DFT results

Experiment gives unstrained BaFBr (P4/nmm) a band gap of 8.3 eV (excitation spectrum threshold). Within DFT-HSE06, matlockite-type BaFBr (space group P4/nmm) (-1.2% uniaxial strain along [110]) is found to have a calculated minimum vertical band gap of 5.992 eV.

In experiments on Fe (Im-3m), the saturation moment per atom is 2.22 μB (from saturation magnetisation). bcc iron (space group Im-3m) was studied in DFT (LDA), where its net magnetic moment μ equals 2.19 μB per atom.

Ga2InBiO6 (space group R-3) (R-3 order with 0% unlike pairs) was studied in DFT-r2SCAN (remark: doubtful: it includes the strain energy of another functional's geometry), where its formation enthalpy equals -1.79 eV/atom.

HgCdSe2 (space group P-4m2) (-0.5% biaxial strain in the (001) plane) was studied in DFT-PBE, where its calculated electronic band gap equals 0.00 eV.

Within SevenNet-l3i5+D3(BJ) (machine-learned potential), Mg7S5Se2 (space group I-4m2) (remark: without LO-TO splitting) is found to have a highest Γ-point phonon frequency of 398 cm^-1.

trigonal GST-147 (-1% biaxial strain in the (0001) plane) was studied in rVV10, where its strain energy per atom equals 1.429 meV/atom and its mean in-plane stress σ_∥ (positive = tensile) equals -0.693 GPa.

β-AlGaO3 (-1.2% biaxial strain in the (010) plane) was studied in PET-MAD-S 1.6 (machine-learned potential), where its strain energy per atom equals 3.929 meV/atom and its mean in-plane stress σ_∥ (positive = tensile) equals -5.398 GPa.

Mg3Zn3SSe5 (space group P3m1) was studied in DFT-PBE, where its electron effective mass m* equals 0.17 m_e.